First-principles data

With G0W0 from PBE, we obtain for YAH (YAlO$_{3}$) (geometry optimized with r2SCAN) a calculated min. direct gap of 6.25 eV.
Calculations on AgVO2(IO3)2 [Pccn] (on the r2SCAN structure) with r2SCAN0 yield a calculated min. direct gap of 3.63 eV.
Calculations on 1T-SnSe$_{2}$ [P$\bar{3}$m1] with OFR2 yield a calculated min. direct gap of 1.24 eV. When it is measured, the smallest direct gap is 1.97 eV (CdI2 type, single crystal, 77 K, allowed direct transitions, optical absorption edge).
With r2SCAN, we obtain for skutterudite CoAs3 [Im-3] a calculated min. direct gap of 0.17 eV. As measured, it has a band gap of 0.25 eV (skutterudite, approximate).
Calculations on CsBa2SnS4Cl [P21/c] (on the r2SCAN+rVV10 structure) with PBE0 yield a calculated min. direct gap of 4.48 eV.
Calculations on orthorhombic SiSe2 [Ibam] with HSE06 yield a calculated min. direct gap of 3.47 eV.
With r2SCANh, we obtain for Pb2V2O5(SeO3)2 [P-1] a calculated min. direct gap of 3.50 eV.
Calculations on cubic Ba$_{2}$ZnWO$_{6}$ [Fm$\bar{3}$m] with BLYP yield a calculated min. direct gap of 3.04 eV.
With revTPSS, we obtain for RbCu2VS4 [Ama2] a calculated min. direct gap of 1.30 eV. As measured, it has a band gap of 1.45 eV (optical measurement).
Calculations on chalcopyrite CdGeP2 [I-42d] (on the r2SCAN structure) with G0W0 from r2SCAN yield a calculated min. direct gap of 1.65 eV. Experimentally, it has a band gap of 1.8 eV.
With PBE0, we obtain for Tl4PbTe3 [I4/mcm] a calculated min. direct gap of 0.95 eV. As measured, it has a band gap of 0.19 eV (tetragonal, single crystal, ellipsometry / UV-vis diffuse reflectance).
With PBE0, we obtain for hexagonal EuIn$_{2}$As$_{2}$ [P6$_{3}$/mmc] a calculated min. direct gap of 0.34 eV. In the lab, EuIn2As2 (P63/mmc) shows a band gap of 0.1 eV (doped, infrared interband onset).